Simulation summary

cubic V6SnSb (Pm-3), +2% biaxial strain in the (110) plane, other dimensions held / PBE / N(E) within ~0.2 eV of EF: 0.996 states/eV per atom / strain energy per atom: 12.91 meV atom⁻¹ / mean in-plane normal stress in the tension-positive convention: 6.710 GPa
cubic CdAg (Pm-3m) / PBE+D3 / N(E) within ~0.2 eV of EF: 0.254 states/eV per atom / mean magnitude of the group velocity on the Fermi surface: 15.62 10⁵ m/s
monoclinic MoFeAl6 (C2/m), +2.4% biaxial strain in the (100) plane / PBEsol / N(E) within ~0.2 eV of EF: 0.536 states/eV per atom / strain energy per atom: 13.71 meV atom⁻¹ / mean in-plane normal stress in the tension-positive convention: 6.282 GPa
orthorhombic ordered In0.25Ga0.75P0.75Sb0.25 (Pmm2), +2.4% uniaxial strain along [100], other dimensions held / optB88-vdW / N(E) within ~0.2 eV of EF: 0.014 states/eV per atom / strain energy per atom: 4.723 meV atom⁻¹ / uniaxial stress σ (positive in tension): 2.483 GPa
trigonal HfCrN2 (P-3m1) / r2SCAN / N(E) within ~0.2 eV of EF: 0.260 states/eV per atom / mean magnitude of the group velocity on the Fermi surface: 5.048 10⁵ m/s / near-EF spin polarization: 30.23 % / highest spin moment of any atom: 2.535 μ_B
BaHfInSn2 (Cmmm) / PW91 / N(E) within ~0.2 eV of EF: 0.655 states/eV per atom
trigonal PbGe5C2 (P3m1) / r2SCAN / N(E) within ~0.2 eV of EF: 0.331 states/eV per atom
FeO (F-43m), on the lattice of FeN / PBEsol / N(E) within ~0.2 eV of EF: 0.976 states/eV per atom / mean magnitude of the group velocity on the Fermi surface: 2.794 10⁵ m/s / highest spin moment of any atom: 0.000 μ_B; vs measured: FeO (Fm-3m): ordered moment 4.03 μB (for Fe, for the composition Fe₀.₉₉O, at 8 K, by neutron diffraction, on a powder)